Calculated properties

According to BEEF-vdW, a neutral Ti-on-Mo antisite defect in Ti-Mo-Al compound Ti<sub>3</sub>MoAl<sub>2</sub> in P-3m1, no. 164 (relative to the pure elements, supercell of 54 atoms) (remark: doubtful: it includes the strain energy of another functional's geometry) has a defect formation energy of 0.78 eV.
According to GGA-PBEsol, Co substituting for Ni in MnNi2Zn in Fm-3m (1 in 16) has a lattice parameter along the a axis of 5.684 Å, a ⟨d⟩ from the doped site to its 8 NNs of 2.455 Å and a ΔV/V (per-atom volumes) of -0.170 %.
At the GGA-PBEsol level, the (110) surface of Cs2KInCl6 in Fm-3m (11.5 Å film) shows a conduction band minimum below the vacuum level of 3.21 eV.
According to r²SCAN+SOC, a neutral N vacancy (site 3 of 6) in Hf2TaNb3N6 in P3m1 (48-atom cell, from the pure elements) (remark: doubtful: it includes the strain energy of another functional's geometry) has a defect formation energy of 3.28 eV.
At the HSE06+D3 level, CdClI in P2<sub>1</sub>/m, no. 11 shows a lattice parameter along the a axis of 6.894 Å, a b lattice parameter of 4.116 Å, a cell parameter along the c axis of 6.954 Å, a crystal density of 4.656 g/cm^3, a mean nearest-neighbour (NN) spacing of 2.742 Å and an angle between the a and c axes of the conventional cell of 96.63 °.
According to r²SCAN+D3(BJ), Cl replacing S (next to 3 Sn) in Sn<sub>3</sub>GeS<sub>4</sub>Se<sub>4</sub> in P2/m, no. 10 (site fraction 1/8) has a calculated largest gap near E<sub>F</sub> of 0.728 eV and a calculated E<sub>LUMO</sub> − E<sub>HOMO</sub> of 0.000 eV.
At the GGA-PBEsol level, a neutral Nb-on-Bi antisite defect in barium bismuth niobium oxide (Ba<sub>2</sub>BiNbO<sub>6</sub>) in I4/m, no. 87 (relative to the pure elements, supercell of 40 atoms) shows a defect formation energy of -2.45 eV.
At the PET-OMat-S (machine-learned potential) level, FeCo3Pd3 in Imm2 shows a G<sub>VRH</sub> of 63.56 GPa, a Young's modulus (Voigt–Reuss–Hill average) of 168.1 GPa, a Poisson's ratio (Hill) of 0.323, a longitudinal wave velocity of the polycrystalline aggregate of 4.928 km s⁻¹, a polycrystalline transverse sound velocity of 2.522 km s⁻¹ and a θ<sub>D</sub> from the mean sound velocity of 356.8 K.
At the HSE level, Sn substituting for Zn in wurtzite ZnO in P63mc (1 in 18) shows a calculated largest gap near E<sub>F</sub> of 1.591 eV and a calculated E<sub>LUMO</sub> − E<sub>HOMO</sub> of 1.591 eV. Experimentally, undoped ZnO (P63mc) has a band gap of 3.37 eV (powder, 10 K, photoluminescence).
At the HSE level, As replacing Se (next to 4 La and 1 Se) in lanthanum selenide (LaSe<sub>2</sub>) in C2/m, no. 12 (site fraction 1/16) (remark: doubtful: it includes the strain energy of another functional's geometry) shows an energy of substitution of 1.73 eV.
At the vdW-DF-cx level, the neutral Sn vacancy in Fe-Co-Sn compound FeCoSn<sub>4</sub> in I422, no. 97 (24-atom simulation cell) (remark: doubtful) shows a total magnetic moment per cell of 9.935 Bohr magnetons.
According to r²SCAN+SOC, the (010) facet of tungsten molybdenum germanide (WMo<sub>2</sub>Ge<sub>6</sub>) in Immm, no. 71 (12.3-Å-thick slab) has a near-Fermi-level density of states (DOS, window half-width ≈ 0.2 eV) of 0.539 states/eV per atom.